Calculated properties

## GdCuO3 in R-3c
DFT (r2SCAN) results
energy of formation: -2.2 eV per atom

## hexagonal NaNbSeS in P63mc, for T = 600 K
DFT (r2SCAN) results
lattice thermal conductivity (a): 6.5 W/(m K)
lattice thermal conductivity (b): 6.5 W/(m K)
lattice thermal conductivity (c): 1.5 W/(m K)

## rhombohedral Ca2Zr7O16 in R-3, for T = 300 K
DFT (r2SCAN) results
frequency below which heat is carried (50%): 83 cm-1
frequency below which heat is carried (90%): 160 cm-1

## rhombohedral Ca3Al2(SeO3)6 in R-3c
DFT (r2SCAN) results
rms displacement at 298 K (Ca, c): 0.100 Å
rms displacement at 298 K (Ca, perpendicular to c): 0.087 Å
rms displacement at 298 K (Al, c): 0.086 Å
rms displacement at 298 K (Al, perpendicular to c): 0.073 Å
rms displacement at 298 K (Se, c): 0.085 Å
rms displacement at 298 K (Se, perpendicular to c): 0.079 Å

## chalcopyrite AgGaS2 in I-42d
r2SCAN + SOC results
undoped conductivity over relaxation time (a, 900 K): 0.00048 ×10¹⁸ per Ω m s
undoped conductivity over relaxation time (c, 900 K): 0.00051 ×10¹⁸ per Ω m s

## monoclinic CdSnAsP in Cc
r2SCAN+rVV10 results
highest phonon frequency: 346 cm-1
highest longitudinal phonon frequency at gamma: 346 cm-1
mean phonon frequency: 172 cm-1
Debye temperature of the mean phonon frequency: 329 K
widest phonon gap: 40 cm-1
zero point energy: 31.9 meV/atom

## tetragonal Sr2Mn2OSe2F2 in I4/mmm
DFT (r2SCAN) results
vibrational free energy (50 K): 33 meV/atom
vibrational free energy (100 K): 30 meV/atom
vibrational free energy (200 K): 11 meV/atom
vibrational free energy (298 K): -18 meV/atom
vibrational free energy (600 K): -150 meV/atom
vibrational free energy (1000 K): -385 meV/atom

## trigonal Yb2O2(CN2) in P-3m1
r2SCAN and HSE06 results
highest polar longitudinal frequency: 2246 cm-1

## Cr3MoSe8 in Pm
r2SCAN+rVV10 results
vibrational free energy (50 K): 35 meV/atom
vibrational free energy (100 K): 32 meV/atom
vibrational free energy (200 K): 16 meV/atom
vibrational free energy (298 K): -11 meV/atom
vibrational free energy (600 K): -136 meV/atom
vibrational free energy (1000 K): -360 meV/atom

## SrCu2SiSe4 in I222
HSE06 + SOC results
undoped conductivity over relaxation time (600 K): 8.1e-06 ×10¹⁸ per Ω m s
undoped conductivity over relaxation time (900 K): 0.0010 ×10¹⁸ per Ω m s

## rhombohedral CuGaTeSe in R3m
r2SCAN+rVV10 results
remark: without LO-TO splitting
top optical phonon: 226 cm⁻¹

## LiSiBO4 in I-4, at 600 K
DFT (r2SCAN) results
frequency below which heat is carried in 100 nm grains (50%): 164 cm-1
frequency below which heat is carried in 100 nm grains (90%): 373 cm-1

## cubic perovskite LaCuO3
DFT (r2SCAN) results
volume: 11 Å³ per atom
expt.: LaCuO3 (P4/mmm): volume 11.59 Å³/atom (diffraction)

## triclinic SrBi6O4(PO4)4 in P-1, for T = 300 K
DFT (r2SCAN) results
lattice thermal conductivity (a): 1.2 W/(m K)
lattice thermal conductivity (b): 1.0 W/(m K)
lattice thermal conductivity (c): 1.1 W/(m K)

## tetragonal Ta5Ge3 in I4/mcm
DFT (r2SCAN) results
percent change of axes for 1 percent of volume (a): 0.32
percent change of axes for 1 percent of volume (c): 0.36

## rhombohedral Cu3Cr8SnS16 in R3m, for T = 600 K
DFT (r2SCAN) results
remark: metallic, and in good metals electrons carry most of the heat; the lattice part leaves out scattering by electrons, so may be too high
lattice thermal conductivity: 5.5 W/(m K)
isotopically pure lattice thermal conductivity: 5.5 W/(m K)
lattice thermal conductivity in 100 nm grains: 3.3 W/(m K)
lattice thermal diffusivity: 2.4 mm²/s
isochoric heat capacity: 2.26 MJ/(m³ K)
heat capacity weighted anharmonic linewidth percent of frequency: 2.0

## Ba2Pt3O8 in C2/m, electrons
r2SCAN + SOC results
remark: The undoped crystal's own electrons and holes change the coefficient by 10 μV/K or more up to 10¹⁸ per cm³ at 900 K, and the second set's often at heavier doping and lower temperature too. Those values hang on the gap, and on giving electrons and holes the same relaxation time. r2SCAN usually makes a gap too narrow. HSE06 gives these bands a gap of 2.56 eV
Seebeck coefficient at 900 K (doping 1e+18 per cm³): -333 μV/K
Seebeck coefficient at 900 K (doping 1e+19 per cm³): -580 μV/K
Seebeck coefficient at 900 K (doping 1e+20 per cm³): -390 μV/K
Seebeck coefficient at 900 K (doping 1e+21 per cm³): -190 μV/K

## tetragonal PtSe in P42/m
DFT (r2SCAN) results
electron Frohlich coupling: 0.106
electron polaron binding: 1.6 meV
electron polaron mass: 0.50 m_e
hole Frohlich coupling: 0.128
hole polaron binding: 2.0 meV
hole polaron mass: 0.71 m_e

## tetragonal Co4Pd3 in I4/mmm
DFT-PBEsol results
resistivity at 300 K (a): 3.3 μΩ cm
resistivity at 300 K (c): 4.2 μΩ cm

## trigonal LaBiO2S in P3m1
DFT (r2SCAN) results
remark: signs depend on the cell's orientation
piezoelectric stress coefficient (e15): -1.59 C/m²
piezoelectric stress coefficient (e22): 0.47 C/m²
piezoelectric stress coefficient (e31): -0.58 C/m²
piezoelectric stress coefficient (e33): -0.09 C/m²

## Ca4MgS5 in Immm, electrons
r2SCAN + SOC results
Seebeck coefficient at 300 K (doping 1e+18 per cm³): -507 μV/K
Seebeck coefficient at 300 K (doping 1e+19 per cm³): -311 μV/K
Seebeck coefficient at 300 K (doping 1e+20 per cm³): -133 μV/K
Seebeck coefficient at 300 K (doping 1e+21 per cm³): -35 μV/K

## hexagonal Ca3(BO3)P in P63/mmc, electrons in the conduction band
r2SCAN + SOC results
Seebeck coefficient at 900 K (doping 1e+18 per cm³): -772 μV/K
Seebeck coefficient at 900 K (doping 1e+19 per cm³): -574 μV/K
Seebeck coefficient at 900 K (doping 1e+20 per cm³): -377 μV/K
Seebeck coefficient at 900 K (doping 1e+21 per cm³): -189 μV/K

## trigonal Ba3ZnRu2O9 in P-3m1, for T = 300 K
DFT (r2SCAN) results
lattice thermal conductivity within one 100 nm grain (a): 3.4 W/(m K)
lattice thermal conductivity within one 100 nm grain (b): 3.4 W/(m K)
lattice thermal conductivity within one 100 nm grain (c): 3.0 W/(m K)

## monoclinic Ba4Cu2O7 in P21/c
DFT (r2SCAN) results
rms displacement at 298 K (Ba, a): 0.077 Å
rms displacement at 298 K (Ba, b): 0.085 Å
rms displacement at 298 K (Ba, c): 0.084 Å
rms displacement at 298 K (Cu, a): 0.069 Å
rms displacement at 298 K (Cu, b): 0.074 Å
rms displacement at 298 K (Cu, c): 0.076 Å

## tetragonal CuGa2AsTe2 in I-4m2
r2SCAN+rVV10 and r2SCAN results
remark: signs depend on the cell's orientation
piezoelectric stress coefficient (e15): -0.14 C/m²
piezoelectric stress coefficient (e31): -0.14 C/m²

## C15 lanthanum dialuminide
DFT (r2SCAN) results
electron phonon coupling lambda: 0.63
three lowest branches share of lambda: 29 %
superconducting temperature: 3.1 K
superconducting temperature anisotropic: 3.2 K
superconducting temperature by McMillan's formula: 3.5 K
superconducting temperature by Allen and Dynes formula: 3.6 K
expt.: superconducting temperature 3.3 K (approximate value)

## cubic CdZn3Te4 in P-43m, for T = 300 K
r2SCAN+rVV10 results
median free path (heat carriers): 160 nm
median speed (heat carriers): 1.8 km/s
median lifetime (heat carriers): 89 ps

## monoclinic C2S in P21/m
DFT (r2SCAN) results
remark: has imaginary modes; without LO-TO splitting
top optical phonon: 975 cm⁻¹

## AgZn2AlTe4 in I-42m
r2SCAN+rVV10 results
remark: without LO-TO splitting
top optical phonon: 317 cm⁻¹

## BaAuO2 in C2/m
DFT (r2SCAN) results
rms displacement along one axis at 298 K (Ba): 0.111 Å
rms displacement along one axis at 298 K (Au): 0.096 Å
rms displacement along one axis at 298 K (O): 0.110 Å

## Na3MoO3N in Pmn21
DFT (r2SCAN) results
remark: signs depend on the cell's orientation
second-harmonic coefficient (d33): 5.28 pm/V
second-harmonic coefficient (d32): 1.72 pm/V
second-harmonic coefficient (d31): 1.47 pm/V

## ZnMnO3 in R-3, at 300 K
r2SCAN+U results
lattice thermal conductivity: 11 W/(m K)
isotopically pure lattice thermal conductivity: 11 W/(m K)
lattice thermal conductivity in 100 nm grains: 6.4 W/(m K)
lattice thermal diffusivity: 3.5 mm²/s
isochoric heat capacity: 3.13 MJ/(m³ K)
heat capacity weighted anharmonic linewidth percent of frequency: 1.4